Computed values

formula & space group & system & expt. & method & remark & result \\
\hline
GeBi3SbTe7 & P3m1, no. 156 & - & - & GLLB-SC & - & reciprocal of the direction-averaged inverse hole effective mass 0.099 m₀ \\
RbBiTe2 & P63/mmc & - & - & GGA-PBE & without LO-TO splitting & top zone-centre optical mode 133 cm^-1 \\
Fe4CoNi & Pm, no. 6 & - & - & PET-OMat-S (machine-learned potential) & - & V/N 11.4 Å^3/atom \\
SiSn & P63mc & - & - & GFN1-xTB (tight binding) & - & ΔE relative to P2/c 438.4 meV/atom \\
InB2P3 & R3, no. 146 & (11-20) plane strained biaxially by -1% & - & GGA-PBE & - & reciprocal of the direction-averaged inverse hole effective mass 0.339 m₀; strain energy 2.274 meV/atom; average in-plane normal stress (+ tensile, − compressive) -2.127 GPa \\
Na2H2SbI & Pm & - & - & GGA-PBE & doubtful & reciprocal of the direction-averaged inverse hole effective mass 0.827 m₀ \\
cubic PbF2 & - & - & static permittivity = 29.3 (cubic) & GGA-PBE & doubtful & static relative permittivity 35.3 \\
nevskite (BiSe) & P-3m1 & -4.5% biaxial strain in the (0001) plane, other dimensions held & - & PBE+D3(BJ) & - & average in-plane normal stress (+ tensile, − compressive) -6.055 GPa \\
wurtzite CdS & P63mc, no. 186 & external pressure of 2 GPa & - & GGA-PBE & - & relative change in volume ΔV/V0 -3.389 % \\
Mn2ZrTiO6 & R3, no. 146 & (0001) plane strained biaxially by +1.2% & - & HSE & not the ground state & highest spin magnetic moment among all atomic sites 4.559 μ_B \\
ordered Si0.5Ge0.5 & R-3m, no. 166 & ε_[0001] = +1%, uniaxial & - & LDA & - & a 3.895 Å; cell parameter along the c axis 19.25 Å; density 3.967 g/cc; mean nearest-neighbour distance 2.368 Å; shortest Si nearest-neighbour distance 2.346 Å; maximum first-shell bond length around silicon 2.390 Å \\
Cd4Mn2S3Se3 & P3m1, no. 156 & - & - & GGA-PBE & - & highest spin magnetic moment among all atomic sites 4.793 μ_B \\
YGaN2 & P4/mmm, no. 123 & - & - & GGA-PBEsol & - & formation energy from the elements -1.02 eV/atom \\
ordered Sc0.5In0.5N & R-3m, no. 166 & - & - & GGA-PBEsol & doubtful: it includes the strain energy of another functional's geometry & formation energy from the elements -0.91 eV/atom \\
CuGaBTe4 & I-4 & -3% uniaxial strain along [001] & - & GGA-PBEsol & - & average DOS within approximately ±0.2 eV of the Fermi level 0.415 states/eV per atom \\
ordered Ta0.5Nb0.5Ru & P4/mmm, no. 123 & (001) plane strained biaxially by +0.8% & - & rev-vdW-DF2 & - & calculated bandgap 0.00 eV \\
lonsdaleite Si & - & - & band gap = 1.2 eV (4-layer polytype, optical transmission) & GW (G₀W₀@LDA) & - & calculated bandgap 1.01 eV \\
Cs4CdPb3Br12 & Im-3m, no. 229 & (001) plane strained biaxially by +2.4% & - & PET-OMat-S+D3(BJ) (machine-learned potential) & - & V/N 41.2 Å^3/atom \\
MgCdZn2O4 & P3m1, no. 156 & (11-20) plane strained biaxially by +1% & - & GGA-PBE & - & reciprocal of the direction-averaged inverse hole effective mass 0.737 m₀ \\
L12 Ni3Pt & Pm-3m, no. 221 & - & - & GGA-PBEsol & - & average DOS within approximately ±0.2 eV of the Fermi level 1.604 states/eV per atom; spin polarisation near the Fermi level -65.22 %; G_Hill 104.2 GPa; aggregate Young's modulus Y (VRH) 272.7 GPa; elastic tensor component C11 324.2 GPa; elastic tensor component C12 194.5 GPa \\
InNbC2 & P63mc, no. 186 & - & - & PET-OMAD-S (machine-learned potential) & - & bulk modulus B 143 GPa \\
MgAl2 & I4/mmm, no. 139 & external pressure of 4 GPa & - & GGA-PBEsol & - & a 2.832 Å; cell parameter along the c axis 12.69 Å; density 2.555 g/cc; mean nearest-neighbour distance 2.832 Å; mean Mg-site bond distance (CN = 12) 2.910 Å \\
ordered WSe1.5Te0.5 & Imm2, no. 44 & (010) plane strained biaxially by -1.2% & - & PBE+D3(BJ) & - & V/N 20.7 Å^3/atom \\
In2Ga2NSb3 & R3m, no. 160 & - & - & GGA-PBEsol & - & V/N 26.4 Å^3/atom \\
L12 FeNi3 & Pm-3m & - & FeNi3 (phase not stated): Debye temperature = 400 K (calorimetric, approximate value, specific heat) & PET-OMat-S (machine-learned potential) & - & longitudinal wave velocity of the polycrystalline aggregate 5.739 km/s; polycrystalline transverse sound velocity 3.298 km/s; Debye temperature from elastic constants 490.3 K \\
InGaO3 & R3c, no. 161 & (11-20) plane strained biaxially by -0.8% & unstrained InGaO3 (β-Ga2O3 type, C2/m): band gap = 3.3 eV (approximate) & LDA & - & calculated bandgap 1.74 eV \\
GeO2 & Pa-3, no. 205 & external pressure of 6 GPa & GeO2 (rutile-type, P42/mnm) at ambient pressure: highest zone-centre phonon = 873 cm⁻¹ (300 K, micro-Raman spectroscopy) & GGA-PBEsol & without LO-TO splitting & top zone-centre optical mode 708 cm^-1 \\
ZrWN & P4/nmm & - & - & r²SCAN & - & calculated bandgap 0.00 eV \\
HfZr2SiO8 & Cmm2, no. 35 & - & - & MACE-MPA-0 (machine-learned potential) & - & G_Hill 102.5 GPa; aggregate Young's modulus Y (VRH) 263.7 GPa; VRH Poisson's ratio 0.286; longitudinal wave velocity of the polycrystalline aggregate 7.479 km/s; polycrystalline transverse sound velocity 4.097 km/s; Debye temperature from elastic constants 598.9 K \\
InGa2Al3N6 & P3m1, no. 156 & - & - & HSE06@PBE & - & calculated minimum direct band gap 2.154 eV \\
SnGeSi2O8 & Pm, no. 6 & - & - & GGA-PBE & - & a 4.401 Å; b-axis length 2.883 Å; cell parameter along the c axis 8.967 Å; density 5.481 g/cc; mean nearest-neighbour distance 1.848 Å; cell angle beta (conventional cell) 90.10 degrees \\
Ga6Al2SbAs7 & P3m1, no. 156 & - & - & GFN1-xTB (tight binding) & without LO-TO splitting & top zone-centre optical mode 336 cm^-1 \\